Computed values

| Formula | Symmetry | Case | Theory | Remark | Result | experiment |
|---|---|---|---|---|---|---|
| TiAl5TaCr2 | Cm | - | optPBE-vdW | - | calculated VBM–CBM gap 0.0 eV | - |
| SnHg3S4 | P-43m | -1% (001) biaxial strain | v2-sregTM | doubtful | hole effective mass (harmonic mean over directions) 1.004 mₑ | - |
| ordered CdSe0.5Te0.5 | P3m1 | - | HSE06 hybrid DFT | - | elastic stiffness constant C33 74.83 GPa; elastic stiffness constant C44 12.87 GPa; Poisson's ratio ν_H in the Hill approximation 0.345; speed of sound (longitudinal, polycrystalline) 3.386 km s⁻¹; isotropic aggregate V_S 1.645 km s⁻¹; Debye temperature from elastic constants 173.2 K | - |
| BaAuP | I-4m2 | - | AM05 | - | E_form -0.8 eV atom⁻¹ | - |
| guanajuatite (bismuth(III) selenide) | - | +1.5% (001) biaxial strain | r2SCAN meta-GGA | - | hole effective mass (harmonic mean over directions) 0.539 mₑ; strain energy per atom 1.858 meV/atom; average in-plane stress (σ_xx + σ_yy)/2 (tensile > 0) 0.682 GPa | unstrained Bi2Se3 (R-3m): hole mass = 0.12 m_e |
| Li2MnGeSe4 | I-42m | spins up-up-down | r2SCAN meta-GGA | - | magnetization M 0.2 Bohr magnetons per atom | - |
| VCr2GaB4 | Pmmm | - | DFT-LDA | doubtful: it includes the strain energy of another functional's geometry | E_form -0.6 eV atom⁻¹ | - |
| IrRhGa4 | P4/mmm | - | DFT-LDA | - | calculated VBM–CBM gap 0.0 eV | - |
| AuLi2S2 | I4/mmm | - | SOGGA | - | density of electronic states g(E) within roughly 0.2 eV on either side of the Fermi level 0.361 states/eV per atom | - |
| In3AlSb4 | R-3m | - | HSE06 hybrid DFT | doubtful: it includes the strain energy of another functional's geometry | E_form 0.0 eV atom⁻¹ | - |
| C8H12N4 | P-1 | external pressure of 1 GPa | r²SCAN+D3(BJ) | - | unit-cell edge length a 5.094 Å; cell parameter along the b axis 5.904 Å; c-axis length 7.210 Å; crystallographic density D_x 1.326 g/cc; avg. NN distance r_NN 1.141 Å; shortest center-to-vertex distance in the C coordination polyhedron 1.086 Å | C8H12N4 (P-1): a = 5.422, b = 6.157, c = 7.628 Å (183 K, X-ray diffraction, on the paper's own axes) |
| ZnNbVO6 | Cm | +2% uniaxial strain along [100] | HSE06 hybrid DFT | - | calculated VBM–CBM gap 4.0 eV | - |
| BaYb2NiO5 | Immm | -0.75% strain applied along the [001] axis | HSE06 hybrid DFT | 4f moments left out | magnetization M 0.2 Bohr magnetons per atom | - |
| Ru3AlCo3 | R3m | - | DFT (PBEsol) | not the ground state | crystallographic density D_x 9.806 g/cc; avg. NN distance r_NN 2.518 Å; unit-cell edge length a 2.631 Å; c-axis length 42.95 Å; average of the 12 shortest interatomic distances from the Al site 2.622 Å | - |
| Mo3Ir | Pm-3n | - | DFT-LDA | - | density of electronic states g(E) within roughly 0.2 eV on either side of the Fermi level 1.224 states/eV per atom | - |
| Mg2HgZnS4 | R3m | - | DFT (PBEsol) | - | effective mass of electrons 0.15 mₑ | - |
| C3H12GaN | R3m | - | SevenNet-0+D3(BJ) (machine-learned potential) | - | average volume per atom 9 Å³/atom | volume = 9.78 Å³/atom (150 K, diffraction) |
| Hf2S2SeTe | Cm | Cm order with 30% unlike pairs | rVV10 | doubtful: a label or description may not fit the structure that was computed | energy relative to the Pm ordering with 60% unlike pairs -5.352 meV/atom | - |
| CrGa | P4/nmm | - | DFT (PBEsol) | - | elastic stiffness constant C13 139.6 GPa; elastic stiffness constant C33 187.3 GPa; elastic stiffness constant C44 117.6 GPa; Poisson's ratio ν_H in the Hill approximation 0.291; speed of sound (longitudinal, polycrystalline) 5.944 km s⁻¹; isotropic aggregate V_S 3.229 km s⁻¹ | - |
| ScP | P-6m2 | - | r2SCAN meta-GGA | - | crystallographic density D_x 3.211 g/cc; avg. NN distance r_NN 2.705 Å; unit-cell edge length a 3.683 Å; c-axis length 3.343 Å; shortest interatomic distance involving Sc 2.705 Å | ScP (NaCl type, Fm-3m): density = 3.365 g/cm³ (powder, x-ray density) |
| scheelite gadolinium niobate | - | +2.4% (001) biaxial strain | DFT (PBEsol) | - | out-of-plane strain normal to (001) -1.583 % | - |
| ordered ZnGeSb1.5P0.5 | C2 | - | HSE06 hybrid DFT | doubtful: it includes the strain energy of another functional's geometry | E_form -0.1 eV atom⁻¹ | - |
| ZnZr4In5 | P4/mmm | - | r²SCAN+SOC | - | density of electronic states g(E) within roughly 0.2 eV on either side of the Fermi level 0.565 states/eV per atom | - |
| barium titanium selenide (BaTiSe3) | P63/mmc | - | SCAN | doubtful | density of electronic states g(E) within roughly 0.2 eV on either side of the Fermi level 0.285 states/eV per atom | - |
| rock-salt CaO | Fm-3m | - | DFT-LDA | - | Poisson's ratio ν_H in the Hill approximation 0.225; speed of sound (longitudinal, polycrystalline) 8.288 km s⁻¹; isotropic aggregate V_S 4.938 km s⁻¹; Debye temperature from elastic constants 689.6 K | Poisson's ratio = 0.218 (rock salt, single crystal, 298 K, Hill average from single-crystal constants, ultrasonic pulse), longitudinal speed of sound = 8.118 km/s (rock salt, 298 K, Hill average of single-crystal constants, ultrasonic pulse), transverse speed of sound = 4.928 km/s (rock salt, single crystal, 298 K, Hill average from single-crystal constants, ultrasonic pulse), Debye temperature = 670 K (298 K, from elastic constants) |
| L12 Fe3Ge | - | - | DFT-LDA | - | orbital contribution to the magnetic moment of the most magnetic element 0.073 Bohr magnetons | - |
| Al4B3P7 | Imm2 | - | r2SCAN meta-GGA | - | hole effective mass (harmonic mean over directions) 0.320 mₑ | - |
| NaTiHfTe4 | Cm | - | SevenNet-0 (machine-learned potential) | - | frequency of the lowest Γ-point optical mode (negative values denote imaginary frequencies) 26.89 cm^-1 | - |
| Li2ReI6 | P-31m | - | rVV10 | not the ground state; doubtful | hole effective mass (harmonic mean over directions) 1.149 mₑ | - |
| Ca3GeO5 | P-43m | in the unit cell of Sr3GeO5 | HSE06 hybrid DFT | doubtful | hole effective mass (harmonic mean over directions) 2.548 mₑ | - |
| ordered Cu2Zn0.5Hg0.5SnSe3Te | Cm | - | optPBE-vdW | - | E_form -0.3 eV atom⁻¹ | - |
| ordered Ge0.4Si0.6 | Imma | - | DFT (PBEsol) | - | average volume per atom 21 Å³/atom | - |